compound, space group, case, theory, V/N [A^3/atom], expt.
C6H8F4Hg2N2, No. 2, -, r2SCAN+D4, 9.9, -
HfSn4Se10, No. 164, uniaxial [1-100] strain of -4.5%, HSE06+D3, 25.8, -
Zn3CuO, No. 221, -, r2SCAN, 13.5, -
TiPt2Si6, No. 164, -, PBEsol, 15.9, -
Fe3Rh4Si, No. 139, -, HISS, 13.0, -
Li2CaPbCl6, No. 146, uniaxial [0001] strain of -3%, PBEsol, 22.9, -
GeNbF6, Fm-3m, -, PBEsol, 18.5, -
In2Al3AsP4, R3m, -1.6% biaxial strain in the (0001) plane, HSE06, 22.4, -
Zn2Mg3S4Se, No. 160, -, PBEsol, 21.8, -
Ir4PdNi, Amm2, -, r2SCAN, 13.9, -
Hf2Pt2Co2ZnGa, No. 115, uniaxial [110] strain of +2.25%, MACE-MPA-0 (machine-learned potential), 15.0, -
SrAu3Ge, No. 129, -, SevenNet-0 (machine-learned potential), 23.2, "volume = 21.63 Å³/atom (295 K, diffraction)"
WMoO6, R3m, -1.5% biaxial strain in the (0001) plane, r2SCAN, 13.9, -
AsNS2F6, No. 12, at 8 GPa, r2SCAN+D3(BJ), 12.2, -
Mo2CrTaN4, No. 164, -, TM, 9.8, -
γ′-Ni3Al, No. 221, uniaxial [111] strain of -0.8%, EAM (force field), 11.0, -